DFT results

| Compound | Symmetry | System | Theory | Remark | Result | measured |
|---|---|---|---|---|---|---|
| K2NiF4-type Sr₂SnO₄ | I4/mmm | +1.5% biaxial (001) strain at constant perpendicular cell length | DFT-PBE | - | calculated smallest direct gap 2.710 eV | unstrained Sr2SnO4 (Cmce): optical gap 4.6 eV (roughly, at an unstated temperature, by optical absorption) |
| Ge₃Si₃N₈ | P6̄ | biaxially strained by -1% in the (0001) plane | DFT-PBE | without LO-TO splitting | highest optical phonon frequency at Γ 979 cm^-1 | - |
| BaSr₂Sb₂ | Cmc2₁ | - | HSE06@PBE | - | calculated electronic band gap 0.86 eV | - |
| YNbO₄ | P4̄m2 | - | DFT-PBEsol | - | formation energy -3.08 eV/atom | - |
| Y2ScGaAlN5 | Cm | +1.5% uniaxial strain along [100] | GLLB-SC | - | calculated electronic band gap 2.60 eV | - |
| CoNiAs₂ | P3̄m1 | [112̄0] axis strained uniaxially by -2.4% | vdW-DF2 | - | cell volume per atom 15.6 A^3/atom | - |
| HfTi₃Si₄ | Pm | Pm site ordering, fraction of unlike pairs = 30% | PW91 | - | mean density of states in a window of roughly ±0.4 eV centred on EF 0.381 states/eV per atom | - |
| ScPb2BiO6 | Fm-3m | - | AM05 | - | softest optical mode frequency at q = 0 (negative if unstable) -193.0 cm^-1 | - |
| HfO2 | P42/nmc | - | DFT-PBE | doubtful | modulus of rigidity (Hill average) 48.17 GPa; Hill-averaged Young's modulus 132.7 GPa; Poisson's ratio νH in the Hill approximation 0.377 | HfO2 (P21/c): shear modulus 109.2 GPa (powder, sonic resonance at room temperature), Young's modulus 283.6 GPa (powder, sonic resonance at room temperature); HfO2 (phase not stated): Poisson's ratio 0.2 |
| WMn₃Zn₄ | P4/mmm | - | MACE-MPA-0 (machine-learned potential) | without LO-TO splitting | highest optical phonon frequency at Γ 249 cm^-1 | - |
| Na₂TiCl₆ | Fm3̄m | - | PET-MAD-S 1.6 (machine-learned potential) | without LO-TO splitting | highest optical phonon frequency at Γ 344 cm^-1 | - |
| Ba2C | R-3m | - | DFT (LDA) | - | average electron speed at the Fermi level 1.560 10⁵ m/s | - |
| Cr₂SbTe | P6̄m2 | - | DFT-HSE06 | - | calculated electronic band gap 0.00 eV | - |
| cubic BaZrO₃ | - | biaxially strained by +1.6% in the (110) plane | DFT (LDA) | without LO-TO splitting | highest optical phonon frequency at Γ 515 cm^-1 | unstrained BaZrO3 (cubic perovskite, Pm-3m): highest zone-centre phonon 516 cm⁻¹ (single crystal, infrared reflectivity with Kramers-Kronig analysis) |
| Fe4Co2PtNi | C2/m | +2% biaxial strain in the (001) plane, other dimensions held | EAM (force field) | - | E(ε) − E(0) 9.907 meV atom⁻¹; average in-plane normal stress (+ tensile, − compressive) 6.495 GPa | - |
| Ta₃Mo₂CrN₆ | P3m1 | biaxially strained by +1% in the (0001) plane | DFT-PBEsol | - | a 2.878 Å; unit-cell edge length c 16.81 Å; ρ 11.99 g/cm³; ⟨dNN⟩ 2.158 Å; minimum first-shell coordination distance d_min of Ta 2.189 Å; longest center-to-vertex distance in the Ta coordination polyhedron 2.220 Å | - |